r2SCAN+rVV10 gives CsEuPSe4 [P2_1/m] a mean atomic volume of 30.7 Å³ per atom.
r2SCAN+rVV10 predicts that C15H16O2 [P21] has a mean atomic volume of 7.9 Å³ per atom.
DFT-r2SCAN predicts that InGa2Al2 [P4/mbm] has a mean atomic volume of 19.0 Å³ per atom.
r2SCAN+rVV10 gives RbCdBr3 [Pnma] a mean atomic volume of 30.7 Å³ per atom.
DFT-r2SCAN gives Fe2Ni6Ir [C2/m] a mean atomic volume of 11.3 Å³ per atom.
DFT-r2SCAN predicts that La3Co4P4 [Immm] has a mean atomic volume of 17.1 Å³ per atom.
r2SCAN+rVV10 predicts that (NO)(BrOF4) [Pnma] has a mean atomic volume of 13.8 Å³ per atom.
DFT-r2SCAN predicts that Zr4GeSb [P4/mcc] has a mean atomic volume of 21.4 Å³ per atom.
r2SCAN+rVV10 gives C4H8B8N2 [C2/c] a mean atomic volume of 10.0 Å³ per atom. When it is measured, the volume is 10.68 Å³/atom (173 K, diffraction).
DFT-r2SCAN gives Yb3SiO [Pnma] a mean atomic volume of 20.1 Å³ per atom. As measured, Yb3SiO (Pnma) has a volume of 21.21 Å³/atom (diffraction).
r2SCAN+rVV10 predicts that Rb3Ce2ScTe6 [C2/m] has a mean atomic volume of 37.7 Å³ per atom.
r2SCAN+U gives Co2FeGeO6 [R3] a mean atomic volume of 9.6 Å³ per atom.
r2SCAN+rVV10 gives Rb2AcPuTe4 [P2/m] a mean atomic volume of 40.8 Å³ per atom.
r2SCAN+rVV10 gives CaLa2P2 [P4/mbm] a mean atomic volume of 25.9 Å³ per atom.
DFT-r2SCAN predicts that LiNbSiO5 [C2/c] has a mean atomic volume of 12.0 Å³ per atom.
r2SCAN+rVV10 predicts that LiTl2USe4 [P2/m] has a mean atomic volume of 27.0 Å³ per atom.
DFT-r2SCAN predicts that Ba2Ag4ZnGa3 [P-4m2] has a mean atomic volume of 23.4 Å³ per atom.
DFT-r2SCAN predicts that Ac3NpO7 [Cmcm] has a mean atomic volume of 17.5 Å³ per atom.
DFT-r2SCAN gives Y2ScNi9 [R-3m] a mean atomic volume of 13.8 Å³ per atom.
r2SCAN+rVV10 gives RbLiInI3 [P2_1/m] a mean atomic volume of 43.2 Å³ per atom.
DFT-r2SCAN predicts that CaRhGe [P2_1/c] has a mean atomic volume of 19.9 Å³ per atom.
r2SCAN+U gives CsSrCrF6 [Imma] a mean atomic volume of 17.5 Å³ per atom.
DFT-r2SCAN predicts that Li2NiH6 [Fm-3m] has a mean atomic volume of 7.2 Å³ per atom.
DFT-r2SCAN gives Pd4In3Ga [P4/mmm] a mean atomic volume of 16.7 Å³ per atom.